DFT results

| Compound | Symmetry | Case | measured | Method | Remark | Result |
|---|---|---|---|---|---|---|
| HfSnO4 | Cmmm | (010) surface, 3.4 Å film | - | DFT (PBE) | - | work function 6.06 eV |
| NiIrGeSi | Pmm2, No. 25 | (110) slab, 6.8 Å film | - | r2SCAN meta-GGA | - | work function 4.73 eV |
| cadmium metaarsenate | P-31m, No. 162 | neutral O vacancy (VO), 27-atom cell | - | DFT (PBEsol) | - | mean outward shift of the defect site's first shell of neighbours -0.060 Å; largest shift of a host atom 0.147 Å |
| zinc-blende aluminum phosphide | F-43m, No. 216 | neutral P on the Al site (PAl), 54-atom cell, P-rich | - | DFT (PBEsol) | doubtful | defect formation energy 1.58 eV |
| RuB2 | Pmmn | - | - | WC | - | density of states within about 0.2 eV of the Fermi level 0.211 states/eV per atom |
| TiHfGe2Si2 | F222, No. 22 | - | - | WC | - | density of states within about 0.4 eV of the Fermi level 0.335 states/eV per atom |
| silver copper sulfide | Cmcm, No. 63 | (100) slab, 3.9 Å film | - | MACE-MPA-0 (machine-learned potential) | - | surface energy 0.14 J/m² |
| ZnMgO2 | P-6m2, No. 187 | - | ZnMgO2 (alloy, P63mc): band gap 4.5 eV (film) | PBE0 | - | calculated widest gap near the Fermi level 3.604 eV; calculated gap between filled and empty levels 3.604 eV |